DFT results

formula & space group & case & method & remark & result & experiment \\
\hline
L12 InAg₃ & - & under 15 GPa & LDA & - & mean Fermi speed 13.12 10⁵ m/s & - \\
trigonal BiSnCuAg & P3m1 & - & GGA-PBE & - & mass per unit volume 8.964 g cm⁻³; mean nearest-neighbour (NN) spacing 2.743 angstrom; length of lattice vector a 4.401 angstrom; unit-cell edge length c 5.512 angstrom; ⟨d_NN⟩ (Ag site, 8-fold coordination) 2.929 angstrom & - \\
orthorhombic RuTiO₄ & Cmmm & -1.5% equibiaxial strain in (100) & GGA-PBE & - & length of lattice vector a 6.580 angstrom; lattice constant b 6.562 angstrom; unit-cell edge length c 2.924 angstrom; mass per unit volume 5.602 g cm⁻³; mean nearest-neighbour (NN) spacing 1.957 angstrom; smallest first-neighbour distance of oxygen 1.949 angstrom & - \\
trigonal InAl₅P₆ & P31m & - & GGA-PBEsol & - & K_0 83 GPa & - \\
rhombohedral Li₆SbBi & R3̄m & +0.5% equibiaxial strain in (0001) & r²SCAN & doubtful & smallest first-neighbour distance of lithium 2.823 angstrom; first-shell Li bond distance (max.) 2.888 angstrom & - \\
Na2Mn2AsSb & P4mm & - & PBE0 & doubtful: the step to a band edge, which was taken from another method's bands, may not hold here & calculated band gap E_g 1.89 eV & - \\
orthorhombic Al₂Ni & Immm & under +3.6% shear between [010] and [001] & GGA-PBE & - & mean nearest-neighbour (NN) spacing 2.540 angstrom; smallest first-neighbour distance of nickel 2.546 angstrom; first-shell Ni bond distance (max.) 2.730 angstrom & - \\
trigonal MoSi₄C₅ & P3m1 & - & GGA-PBEsol & - & length of lattice vector a 3.093 angstrom; unit-cell edge length c 13.10 angstrom; mass per unit volume 4.107 g cm⁻³; mean nearest-neighbour (NN) spacing 1.901 angstrom; smallest first-neighbour distance of carbon 1.886 angstrom; first-shell C bond distance (max.) 2.090 angstrom & - \\
rhombohedral CeB₃C₃ & R3m & +1.5% equibiaxial strain in (0001) & r²SCAN & doubtful: the cells may be in different spin or electronic states, so their differences needn't come from the stated change & density of states N(E) averaged over approximately E_F ± 0.2 eV 0.509 states/eV per atom & - \\
rhombohedral AuNi & R3̄m & -3% equibiaxial strain in (0001) & RPBE & - & density of states N(E) averaged over approximately E_F ± 0.2 eV 1.190 states/eV per atom; mean Fermi speed 3.074 10⁵ m/s; spin polarization near E_F -66.01 %; maximum spin magnetic moment on a single atom 0.459 Bohr magnetons & - \\
monoclinic Ge₃Si₃N₈ & C2 & - & r²SCAN+rVV10 & doubtful & hole effective mass m_h* harmonically averaged over directions 1.361 mₑ & - \\
orthorhombic MoB & Cmcm & constrained to the CrB lattice & GGA-PBEsol & - & calculated band gap E_g 0.00 eV & unstrained MoB (β, Cmcm): band gap 0 eV (metallic, no gap) \\
tetragonal CsO₂ & - & +2% equibiaxial strain in (001) & SevenNet-l3i5 (machine-learned potential) & - & mean atomic volume 25.3 Å³/atom & unstrained CsO2 (I4/mmm): volume 24.55 Å³/atom (diffraction) \\
Mo3WS8 & Imm2 & -0.75% uniaxial strain along [001] & MACE-MPA-0+D3(BJ) (machine-learned potential) & - & mean atomic volume 17.8 Å³/atom & - \\
Cu2SiO4 & I41/amd & +2.4% biaxial strain in the (001) plane, other dimensions held & LDA & - & density of states N(E) averaged over approximately E_F ± 0.4 eV 0.590 states/eV per atom; maximum spin magnetic moment on a single atom 0.000 Bohr magnetons & - \\
hexagonal WTiN₂ & P6̄m2 & P6̄m2 ordering, 25% unlike pairs & MS2 & - & density of states N(E) averaged over approximately E_F ± 0.4 eV 0.191 states/eV per atom & - \\